Computed values

formula; system; lab value; theory; volume [Å³/atom]
rutile-type O2Si; under uniaxial strain of +2% in the [110] direction; unstrained O2Si (P42/mnm): volume = 7.79 Å³/atom (diffraction); PET-MAD-S 1.6 (machine-learned potential); 7.9